How well do first-principles methods describe Nb7B6C3 (Cmmm)?

Volume. In the lab it is 10.53 Å³/atom (diffraction). Calculations give 10.6 Å³/atom with PBE and 10.55 Å³/atom with r²SCAN.